{"formula": "Fe2RuSn3", "sg": "Imma", "xc": "DFT-HSE06", "calculated band-gap energy [eV]": 0.00}
{"formula": "PtSiS", "sg": "Pca21", "case": "(100) face, d_slab = 11.5 Å", "xc": "WC", "ionization potential [eV]": 5.09}
{"formula": "alpha-zirconium diiodide", "sg": "P21/m", "xc": "HSE12", "calculated E_g^dir [eV]": 0.947, "experiment": "band gap 0.1 eV (α (β-MoTe2 type), approximate, electrical)"}
{"formula": "Na2TiTeO6", "sg": "R3", "xc": "DFT-HSE06", "calculated band-gap energy [eV]": 4.46}
{"formula": "LaThPt4Si4", "sg": "Cmmm", "xc": "MS0", "remark": "doubtful: it relaxed to a cell whose proportions differ from the given one's by over 8%", "ΔE_f [eV atom⁻¹]": -0.98}
{"formula": "AuGaSe2", "sg": "P42/m", "case": "As on the Se site, 1 out of 16", "xc": "HISS", "remark": "doubtful", "calculated maximum gap around the Fermi energy [eV]": 1.842}
{"formula": "BaLaAu4", "sg": "P6/mmm", "case": "(11-20) surface, 7.1 Å film", "xc": "DFT-PBEsol", "surface energy per unit area [J/m2]": 0.93}
{"formula": "fluorite-type PtSn2", "sg": "Fm-3m", "xc": "r²SCAN+SOC", "electronic density of states near the Fermi level (within about 0.4 eV) [states/eV per atom]": 0.326}
{"formula": "RaFAt", "sg": "P4/nmm", "case": "(101) face, d_slab = 8.3 Å", "xc": "HISS", "conduction band minimum below the vacuum level [eV]": 1.33}
{"formula": "chalcopyrite silver aluminum diselenide", "sg": "I-42d", "case": "Li on the Al site, 1 out of 8", "xc": "optPBE-vdW", "remark": "doubtful: the moment doesn't fit the electron count, so bands are partly filled on this k-mesh", "total magnetization of the cell [μB]": 1.49, "largest single-site spin moment (m_max) [μB]": 0.100}
{"formula": "MgRu2Al3", "sg": "P4/mmm", "case": "Ca on the Mg site, 1 out of 9", "xc": "HISS", "remark": "doubtful", "electronic density of states near the Fermi level (within about 0.4 eV) [states/eV per atom]": 0.154}
{"formula": "scandium monosilicide (ScSi)", "sg": "Pnma", "xc": "GAM", "electronic density of states near the Fermi level (within about 0.4 eV) [states/eV per atom]": 0.477}
{"formula": "La2GeI2", "case": "two-dimensional (2D) nanosheet", "xc": "DFT-r2SCAN", "conduction band minimum below the vacuum level [eV]": 4.39}
{"formula": "MgGaSnN3", "sg": "Cc", "case": "neutral antisite Mg on the Sn sublattice, 36-site supercell", "xc": "DFT-r2SCAN", "remark": "doubtful: the moment doesn't fit the electron count, so bands are partly filled on this k-mesh", "total magnetization of the cell [μB]": 1.887, "largest single-site spin moment (m_max) [μB]": 0.582}
{"formula": "CaLa4Ag5", "sg": "P4/mmm", "case": "(110) face, d_slab = 7.8 Å", "xc": "DFT-r2SCAN", "electron work function [eV]": 2.92}
{"formula": "GeTe", "sg": "C2/m", "xc": "r²SCAN+D3(BJ)", "V/N [Å³ per atom]": 31.3, "experiment": "GeTe (Fm-3m): volume 27.16 Å³/atom (diffraction)"}
{"formula": "NbIr2", "sg": "I41/amd", "xc": "MACE-MPA-0 (machine-learned potential)", "V/N [Å³ per atom]": 15.6}
{"formula": "titanium monofluoride (TiF)", "case": "Cl on the F site in a sheet, 1 out of 18", "xc": "DFT-PBEsol", "electron work function [eV]": 4.12}
{"formula": "Pd5AuAs", "sg": "P4/mmm", "case": "In substituting for Pd (11-fold site), 1 in 20", "xc": "DFT-r2SCAN", "electronic density of states near the Fermi level (within about 0.4 eV) [states/eV per atom]": 0.450}
{"formula": "CrMoRu6Al4", "sg": "Amm2", "xc": "DFT-r2SCAN", "calculated band-gap energy [eV]": 0.00}
{"formula": "CsVSSe2", "sg": "P-1", "xc": "DFT-HSE06", "V/N [Å³ per atom]": 30.7}
{"formula": "disilicon carbide (Si2C)", "sg": "I41/amd", "xc": "HSE03", "calculated band-gap energy [eV]": 0.00}
{"formula": "Ba2Pd3AgSb4", "sg": "P-4m2", "case": "neutral H in an interstitial position, 30-atom cell, μ_i = μ_i(pure element)", "xc": "DFT-r2SCAN", "formation energy E_f [eV]": 0.29}
{"formula": "NaAcFeH6", "sg": "P3m1", "case": "neutral antisite Na on the Fe sublattice, 54-site supercell", "xc": "DFT-r2SCAN", "total magnetization of the cell [μB]": 1, "largest single-site spin moment (m_max) [μB]": 0.348}